Cu6ThO8 in Fm-3m by r2SCAN+U -> volume per atom 14 Å3/atom
RhAu3Sb2 in No. 1 by r2SCAN+rVV10 -> formation energy -0.2 eV per atom
Cu6GeWS8 in No. 216 by r²SCAN -> crystal density 4.92 g cm⁻³, energy relative to competing phases 5 meV per atom, energy of cohesion 4.16 eV per atom [lab value: Cu6GeWS8 (catamarcaite, hexagonal, P63mc): density = 4.892 g/cm³ (calculated from X-ray cell)]
CuCo3O4 in No. 11 by r2SCAN+U -> net magnetization 0.00 T, energetic preference for ferromagnetism over the lowest-lying alternative ordering -60 meV per magnetic atom
K2SeI6 in No. 87 by r2SCAN+rVV10 -> shear modulus 6 GPa, modulus of elasticity 17 GPa
NaBaP (10-12) surface in No. 194 by r²SCAN (remark: perhaps lowered by a distortion) -> specific surface energy 0.6 J/m2
Li2RuNbO6 in No. 7 by r²SCAN -> volume per atom 10 Å3/atom
MnCo2Ga4 in No. 65 by r²SCAN -> formation energy -0.2 eV per atom
ZnAl3O5 in P3 by r²SCAN -> volume per atom 9 Å3/atom
Cd4P2I3 in No. 205 by r²SCAN -> volume per atom 30 Å3/atom [lab value: Cd4P2I3 (Pbca): volume = 28.83 Å³/atom (diffraction)]
Cu5InTe4 in No. 2 by r2SCAN+rVV10 -> formation energy -0.1 eV per atom
CdZn4O5 in No. 33 by r²SCAN -> volume per atom 13 Å3/atom
TiO(CO3) in No. 2 by r2SCAN+rVV10 -> volume per atom 11 Å3/atom
HfTiMn4 (02-21) surface in No. 160 by r²SCAN -> specific surface energy 2.0 J/m2
RbBC8 in No. 40 by r2SCAN+rVV10 -> computed band-gap energy 0.1 eV
Sc3CoC4 in Immm, (112) surface by r²SCAN -> specific surface energy 1.7 J/m2